DFT results

compound & space group & system & theory & remark & result & experiment \\
\hline
rhombohedral ordered Hg$_{0.5}$Zn$_{0.5}$S$_{0.75}$Se$_{0.25}$ & R3m & on the lattice of Cd2Zn2S3Se & DFT (r2SCAN) & - & calculated minimum vertical band gap 0.602 eV & - \\
monoclinic AgCuSc$_2$O$_4$ & C2/m & at 1.5 GPa & hybrid DFT (HSE06) & - & calculated minimum vertical band gap 3.812 eV & - \\
trigonal TlSrO$_6$I & P312 & -2% uniaxial strain along [1-100] & hybrid DFT (HSE06) & - & calculated minimum vertical band gap 3.447 eV; strain energy 2.186 meV atom⁻¹; axial stress under uniaxial loading (tensile positive) -2.233 GPa & - \\
monoclinic MoCa$_3$O$_6$ & C2/m & - & M06-SX & - & calculated minimum vertical band gap 4.332 eV & - \\
monoclinic SnMgGeO$_5$ & C2/c & - & DFT (PBEsol) & - & calculated minimum vertical band gap 2.062 eV & - \\
rhombohedral Zn$_6$MgSe$_5$Te$_2$ & R3m & - & hybrid DFT (HSE06) & - & calculated minimum vertical band gap 1.268 eV & - \\
orthorhombic Al$_4$BPAs$_4$ & Imm2 & - & PBE0 & - & calculated minimum vertical band gap 2.118 eV & - \\
tetragonal Mg$_3$BeS$_4$ & I$\bar{4}$2m & on the lattice of BeCd3S4 & DFT (PBEsol) & - & calculated minimum vertical band gap 3.216 eV & - \\
monoclinic disilver carbonate & - & -1% uniaxial strain along [001] & DFT (r2SCAN) & - & calculated minimum vertical band gap 1.527 eV & - \\
triclinic C$_8$H$_6$O$_4$ & P$\bar{1}$ & - & rVV10 & - & calculated minimum vertical band gap 2.549 eV & - \\
Y6ScGaN8 & P2/m & - & hybrid DFT (HSE06) & - & calculated minimum vertical band gap 1.316 eV; median photon energy hν for optical transitions 6.680 eV & - \\
orthorhombic ordered MgS$_{0.25}$Se$_{0.75}$ & Pmm2 & - & DFT (r2SCAN) & - & calculated minimum vertical band gap 3.363 eV & - \\
orthorhombic SNF$_3$ & Pnma & - & B1WC & - & calculated minimum vertical band gap 5.935 eV & - \\
tetragonal tristrontium aluminate & I4/mmm & - & MS0 & - & calculated minimum vertical band gap 2.820 eV & Sr3Al2O6 (Pa-3): band gap 6.3 eV \\
monoclinic niobia & C2/m & +3.38% shear strain between [100] and [010] & DD-r²SCANH & - & calculated minimum vertical band gap 5.250 eV & unstrained Nb2O5 (orthorhombic T-phase, Pbam): band gap 3.42 eV (powder, UV-vis spectroscopy) \\
cubic Rh$_3$IrHf$_4$As$_4$ & P$\bar{4}$3m & - & hybrid DFT (HSE06) & - & calculated minimum vertical band gap 0.856 eV & - \\
tetragonal InCd$_2$CuSe$_4$ & I$\bar{4}$2m & - & MS0 & - & calculated minimum vertical band gap 0.192 eV & InCd2CuSe4 (alloy, F-43m): band gap 1.05 eV \\
rhombohedral ordered Sn$_{0.5}$Ge$_{0.5}$Se$_{0.5}$Te$_{0.5}$ & R3m & +1% uniaxial strain along [0001] & rSCAN & - & calculated minimum vertical band gap 0.478 eV & - \\
monoclinic AgSbS$_{16}$F$_6$ & C2/c & - & HSE06+D3(BJ) & - & calculated minimum vertical band gap 3.807 eV & - \\
Mg2SiGeO6 & C2/m & - & hybrid DFT (HSE06) & - & calculated minimum vertical band gap 5.736 eV & - \\
monoclinic silicon(IV) oxide & P2$_1$/c & -2.25% biaxial strain in the (100) plane, other dimensions held & hybrid DFT (HSE06) & - & calculated minimum vertical band gap 7.487 eV; harmonic mean of the directional hole effective masses 2.968 m0 & unstrained SiO2 (P42/mnm): optical gap 8.75 eV (single crystal, 290 K, optical absorption threshold) \\
Cd2Ge2Sb3P & C2 & on the lattice of Zn2Ge2Sb3P & HISS+SOC & - & calculated minimum vertical band gap 1.077 eV & - \\
HgTlN3O6 & #146 & - & DD-RSH-CAM & - & calculated minimum vertical band gap 5.227 eV & - \\
triclinic MnMg$_2$N$_3$ & P$\bar{1}$ & -3% uniaxial strain along [001], other dimensions held & DFT (r2SCAN) & doubtful: the k-points may have missed a band edge, or a crossing of bands & calculated minimum vertical band gap 0.785 eV & - \\